Computed values

Zn₆S₂Se₃Te in Cm, -3.6% uniaxial deformation along [010]
functional: PBE+D3(BJ)
remark: doubtful
hole conductivity effective mass (directional harmonic mean): 0.455 m_e

CdSiS2 in P-6m2
functional: rev-vdW-DF2
DOS within ~0.2 eV of EF: 0.194 states/eV per atom

gamma-GaSe in R3m, +1.2% biaxial strain in the (0001) plane
functional: rev-vdW-DF2
calculated E_gap: 0.4 eV
expt.: unstrained GaSe (R3m): band gap 2.1 eV (Photoluminescence)

CrFeGe in P-62m
functional: PET-OMat-S (machine-learned potential)
remark: doubtful: it relaxed to a cell whose proportions differ from the given one's by over 8%
cell volume per atom: 13 Å^3/atom

ZnHgSeTe in Pmm2, +1% biaxial strain in the (100) plane
functional: SevenNet-0 (machine-learned potential)
lowest Γ-point phonon frequency excluding acoustic modes (imaginary reported as negative): 33.85 1/cm

wurtzite MgTe, initial space group Cmc21
functional: PBEsol+SOC
calculated Eg^dir: 2.093 eV
expt.: band gap 3.49 eV (β, wurtzite, direct)

Al₂AsSb in P4̄m2
functional: PBEsol
cell volume per atom: 26 Å^3/atom

hafnium titanium vanadium nitride (HfTi₃VN₅) in Cm, (100) in-plane biaxial strain of -1%
functional: PBE
DOS within ~0.2 eV of EF: 0.441 states/eV per atom
E_strained − E_unstrained: 3.407 meV/atom
average of the two in-plane principal stresses (tension taken as positive): -5.320 GPa

Sn₃Si₂Ge₅ in R3m, +1.6% uniaxial deformation along [0001]
functional: revPBE+D3(BJ)
DOS within ~0.2 eV of EF: 0.067 states/eV per atom

HfZrSiN₃ in P3m1
functional: r2SCAN
formation energy per atom: -1.2 eV atom⁻¹

WMo₃Se₂Te₆ in Pm, (001) in-plane biaxial strain of -1%
functional: rev-vdW-DF2
E_strained − E_unstrained: 2.621 meV/atom
average of the two in-plane principal stresses (tension taken as positive): -1.689 GPa

sodium hydride (Na₂H₃) in R3̄c
functional: PBEsol
cell volume per atom: 13 Å^3/atom